Calculated properties

crystal & space group & system & theory & remark & result & experiment \\
\hline
Sc2In2P3F3 & C2 & - & GW (G₀W₀@r2SCAN) & - & theoretical band gap 1.4 eV & - \\
Ti2VAu & P4/mmm, No. 123 & - & PET-OMat-S (machine-learned potential) & - & lowest optical phonon frequency at Γ (imaginary shown as negative) 122.2 cm⁻¹ & - \\
Ni3Fe & Pmmm, No. 47 & - & RPA@PBEsol & doubtful: it includes the strain energy of another functional's geometry & ΔE_f -0.1 eV per atom & - \\
Zn3SiO & Imma, No. 74 & - & DFT (LDA) & doubtful: it includes the strain energy of another functional's geometry & ΔE_f -0.3 eV per atom & - \\
87R-silicon carbide & R3m, No. 160 & [1-100] axis strained uniaxially by -0.75% & Tersoff (force field) & - & atomic volume 10 Å3/atom & unstrained SiC (R3m): volume = 10.36 Å³/atom (diffraction) \\
UB2C & Pmma & - & DFT-PBEsol & - & density of states within about 0.2 eV of the Fermi energy 1.059 states/eV per atom & - \\
NbCrPt14 & P-1, No. 2 & - & vdW-DF-C09 & - & density of states within about 0.4 eV of the Fermi energy 1.062 states/eV per atom; spin polarization near E_F 16.39 %; max. atomic spin moment m_s 2.530 Bohr magnetons & - \\
In2Al3As3Sb2 & Imm2, No. 44 & - & DFT-r2SCAN & - & ΔE_f -0.4 eV per atom & - \\